Calculated properties

Compound & Space group & Case & experiment & Theory & Result \\
\hline
LiInO2 & I41/amd & - & - & MACE-MPA-0 (machine-learned potential) & formation energy -1.9 eV per atom \\
tetragonal GaBP$_{2}$ & P$\bar{4}$m2 & - & - & PET-OMat-S (machine-learned potential) & cell volume per atom 16 Å^3/atom \\
Pd & - & under biaxial strain of -3% in the (001) plane & unstrained Pd (Fm-3m): plasma energy = 5.67 eV (from infrared Drude fit, optical), plasma energy = 6.5 eV (crystalline, Drude range up to 0.16 eV, damping 0.16 eV, optical), plasma energy = 6.5 eV (crystalline, Drude fit) & r2SCAN & DOS within ~0.2 eV of E$_{F}$ 1.931 states/eV per atom; average Fermi velocity 3.090 10⁵ m/s; ħω_p (directional average) 7.511 eV; in-plane Drude plasma frequency 7.621 eV; unscreened plasma frequency along c 7.285 eV; directionally averaged resistivity–mean free path product 4.199 10⁻¹⁶ Ω m² \\
CaAuP & F-43m & - & - & PBEsol & ρ$_{calc}$ 6.920 g/cm3; mean nearest-neighbour (NN) spacing 2.754 Å; lattice constant a 6.360 Å; avg. NN distance at the P site (4 neighbors) 2.754 Å \\
tetragonal AlBP$_{2}$ & P$\bar{4}$m2 & at 5 GPa & - & HSEsol & computed E$_{g}$ 1.1 eV \\
trigonal TaMo$_{2}$ & P$\bar{3}$m1 & - & - & PET-OMat-S (machine-learned potential) & elastic tensor component C$_{44}$ 98.94 GPa; Voigt-Reuss-Hill Poisson ratio ν$_{VRH}$ 0.333; aggregate compressional wave velocity V$_{P}$ 5.275 km s⁻¹; transverse sound velocity v$_{t}$ of the polycrystalline aggregate 2.641 km s⁻¹; elastic-constant Debye temperature T$_{D}$ 346.4 K \\
tetragonal MgH$_{2}$ & - & ε_[110] = +0.5%, uniaxial & unstrained MgH2 (P42/mnm): volume = 10.27 Å³/atom (diffraction) & PBEsol & cell volume per atom 10 Å^3/atom \\
tetragonal LaC$_{2}$ & - & at 8 GPa & LaC2 (I4/mmm) at ambient pressure: band gap = 0 eV (a metal, no gap) & PBEsol & computed E$_{g}$ 0.0 eV \\
rhombohedral Cd$_{2}$STe & R$\bar{3}$m & - & - & PBEsol & cell volume per atom 23 Å^3/atom \\
TiS & P63/mmc & - & volume = 15.18 Å³/atom (diffraction) & WC & cell volume per atom 15 Å^3/atom \\
trigonal LaYO$_{3}$ & P3m1 & at 3 GPa & - & PBE & direction-averaged hole mass m$_{h}$ (harmonic mean) 1.107 mₑ \\
γ-TiAl & P4/mmm & +3% biaxial strain in the (001) plane & TiAl (tetragonal P4/mmm): a = 2.831, c = 4.067 Å (phase in multiphase Ta-doped Ti-Al alloy, XRD Rietveld refinement); unstrained TiAl (γ, tetragonal, P4/mmm): density = 3.84 g/cm³ & PBEsol & lattice constant a 2.882 Å; cell length c 3.889 Å; ρ$_{calc}$ 3.849 g/cm3; mean nearest-neighbour (NN) spacing 2.817 Å; smallest first-neighbour distance of titanium 2.817 Å; longest center-to-vertex distance in the Ti coordination polyhedron 2.882 Å \\
rock-salt CaSe & - & - & - & LDA & Voigt-Reuss-Hill Poisson ratio ν$_{VRH}$ 0.230; aggregate compressional wave velocity V$_{P}$ 5.152 km s⁻¹; transverse sound velocity v$_{t}$ of the polycrystalline aggregate 3.050 km s⁻¹; elastic-constant Debye temperature T$_{D}$ 347.4 K \\
Mg2SiO4 & Fd-3m & +2.4% uniaxial strain along [001] & - & LAK & m$_{e}$* 0.40 mₑ \\
zinc-blende CdS & F-43m & - & band gap = 2.4 eV (zincblende, 300 K, direct) & HSE06@PBE & computed direct band gap 2.026 eV \\
zinc-blende AlP & - & +2.4% [001] uniaxial strain, lateral dimensions fixed & unstrained AlP (zincblende, F-43m): smallest direct gap = 3.62 eV (300 K, excitonic gap, photoluminescence) & GW (G₀W₀@PBE) & computed direct band gap 3.960 eV \\
MoWN2 & P-6m2 & - & - & PET-OMat-S (machine-learned potential) & cell volume per atom 10 Å^3/atom \\
TaRhCo2 & P4/mmm & - & - & PBE & lowest ω$_{opt}$(Γ) (< 0 if imaginary) 132.2 cm-1 \\
monoclinic AlInN$_{2}$ & Cm & - & - & PBEsol & average nearest-neighbor distance around In (CN = 4) 2.132 Å; average nearest-neighbor distance around Al (CN = 4) 1.932 Å \\
antifluorite K$_{2}$Te & - & ε_[001] = -1%, uniaxial & unstrained K2Te (Fm-3m): volume = 46.50 Å³/atom (diffraction) & r2SCAN & cell volume per atom 46 Å^3/atom \\
tetragonal LiCuGa$_{2}$Te$_{4}$ & I$\bar{4}$ & - & - & LDA & formation energy -0.4 eV per atom \\
hexagonal TiAgGa$_{2}$ & P$\bar{6}$m2 & - & - & PBEsol & formation energy -0.2 eV per atom \\
fluorite CdF$_{2}$ & Fm$\bar{3}$m & - & smallest direct gap = 8.7 eV & HSE06@PBE & computed direct band gap 5.629 eV \\
OsSi & Pm-3m & - & - & PBEsol & Voigt-Reuss-Hill Poisson ratio ν$_{VRH}$ 0.306; aggregate compressional wave velocity V$_{P}$ 5.947 km s⁻¹; transverse sound velocity v$_{t}$ of the polycrystalline aggregate 3.145 km s⁻¹; elastic-constant Debye temperature T$_{D}$ 448.7 K \\